At the PBEsol level, monoclinic Ag2CoSn in Pm (treated as non-magnetic) shows a theoretical VBM–CBM gap of 0.0 eV.

According to PBEsol, rhombohedral ordered GaAs0.5Sb0.5 in R3m (+4.5% strain along [0001], no Poisson relaxation) has a theoretical VBM–CBM gap of 0.0 eV. When unstrained GaAs0.5Sb0.5 (alloy, F-43m) is measured, the band gap is 0.81 eV.

At the HSE06@PBE level, β-Si3N4 in P63/m ([11-20], [1-100] shear strain component = +4.5%) shows a theoretical VBM–CBM gap of 5.8 eV. Experiment gives unstrained Si3N4 (amorphous) a band gap of 5.0 eV (stoichiometric).

At the PBE+SOC level, Hf4C3N in R-3m (+1% biaxial strain in the (0001) plane) shows a theoretical VBM–CBM gap of 0.0 eV.

At the HSE06 level, orthorhombic PbSnO2 in Cmc21 (P = 4.5 GPa) shows a theoretical VBM–CBM gap of 2.0 eV.

According to r2SCAN, 4H-Ag (+1.5% strain along [1-100], no Poisson relaxation) has a theoretical VBM–CBM gap of 0.0 eV. In the lab, unstrained Ag (Fm-3m) shows a band gap of 0 eV (a metal, no gap).

According to GW (G0W0@PBE), rhombohedral CdTiO3 in R3c has a theoretical VBM–CBM gap of 3.7 eV. Experiment gives CdTiO3 (Pnma) a band gap of 2.8 eV (powder, diffuse reflectance).

According to HSE06@PBE, tetragonal KSrZrNbO6 in P4/nmm (under biaxial strain of +2.25% in the (001) plane) has a theoretical VBM–CBM gap of 3.0 eV.

At the GLLB-SC level, monoclinic Na3AlP2 in C2/c (under biaxial strain of -4.5% in the (001) plane) shows a theoretical VBM–CBM gap of 3.5 eV.

According to RPBE, cubic RhMg in Pm-3m (in the RhAl lattice) has a theoretical VBM–CBM gap of 0.0 eV.

According to HSE06@PBE, rutile HfO2 in P42/mnm (under biaxial strain of +3.6% in the (001) plane) has a theoretical VBM–CBM gap of 5.5 eV. Experiment gives unstrained HfO2 (phase not stated) a band gap of 5.65 eV (indirect).

According to PBEsol, orthorhombic InGa2PSb2 in Imm2 (+2.4% strain along [100], no Poisson relaxation) has a theoretical VBM–CBM gap of 0.0 eV.

According to HSE06@PBE, In4TeSeS2 in P3m1 (P3m1 order with 0% unlike pairs) has a theoretical VBM–CBM gap of 0.7 eV.

At the r²SCAN+D3(BJ) level, GeBr4 in P21/c shows a theoretical VBM–CBM gap of 3.4 eV.

At the HSE06 level, trigonal TiSSe in P-3m1 (in the HfSSe lattice) shows a theoretical VBM–CBM gap of 0.4 eV.

According to PBE+D3(BJ), orthorhombic AlB3P4 in Imm2 (remark: doubtful: the gap is so narrow that the bands may be crossed or inverted) has a theoretical VBM–CBM gap of 0.1 eV.

According to LDA, hcp Cd (+1.5% strain applied along the [11-20] axis) has a theoretical VBM–CBM gap of 0.0 eV. As measured, unstrained Cd (P63/mmc) has a band gap of 0 eV (a metal, no gap).

According to PBE0@PBE, triclinic Li3AlAs2Mo2O14 in P-1 has a theoretical VBM–CBM gap of 5.5 eV.

At the PBEsol level, orthorhombic ordered Sc0.25In0.25Al0.5N in Imma (Imma-type order, 62% pairs of dissimilar atoms) shows a theoretical VBM–CBM gap of 2.0 eV.

According to PBE0@PBE, vacancy-ordered double perovskite Cs2TeI6 ([110], [001] shear strain component = +2.4%) has a theoretical VBM–CBM gap of 2.4 eV. Experiment gives unstrained Cs2TeI6 (Fm-3m) a band gap of 1.5 eV (indirect).

At the rVV10 level, orthorhombic GaBNP in Amm2 shows a theoretical VBM–CBM gap of 0.0 eV.

At the PBEsol level, trigonal ordered CuIn0.5Ga0.5O2 in P-3m1 (in the Cu2InAlO4 lattice) shows a theoretical VBM–CBM gap of 0.6 eV.

According to PBEsol, rhombohedral InGaO3 in R3c has a theoretical VBM–CBM gap of 1.7 eV. Experimentally, InGaO3 (β-Ga2O3 type, C2/m) has a band gap of 3.3 eV (approximate).

According to HSE06@PBE, monoclinic Al3B5N8 in Cm (+2% strain applied along the [100] axis) has a theoretical VBM–CBM gap of 4.7 eV.

According to mBJ, monoclinic ordered Sn0.75Ge0.25O2 in P2 has a theoretical VBM–CBM gap of 2.9 eV.

According to HSE06, orthorhombic Sc3BAl2N6 in Amm2 has a theoretical VBM–CBM gap of 2.0 eV.

According to HSE06@PBE, rhombohedral Zn2HfSnO6 in R3 ([0001], [11-20] shear strain component = +1.5%) (remark: doubtful: the step to a band edge, which was taken from another method's bands, may not hold here) has a theoretical VBM–CBM gap of 4.3 eV.

According to r2SCAN, TaMoCo6 in P-6m2 (-0.75% biaxial strain in the (0001) plane) has a theoretical VBM–CBM gap of 0.0 eV.

According to PBEsol, In3AlN4 in Pm (+1% uniaxial strain along [100]) has a theoretical VBM–CBM gap of 0.3 eV.

At the GFN1-xTB (tight binding) level, cubic ordered Ge0.125Si0.875 in P-43m (+1% strain applied along the [111] axis) shows a theoretical VBM–CBM gap of 0.2 eV.

At the LDA level, monoclinic CdZnV2O7 in C2 (under biaxial strain of +2.25% in the (001) plane, other dimensions fixed) shows a theoretical VBM–CBM gap of 2.3 eV.

At the TPSS level, orthorhombic Mg2H2SnO5 in Imm2 shows a theoretical VBM–CBM gap of 2.6 eV.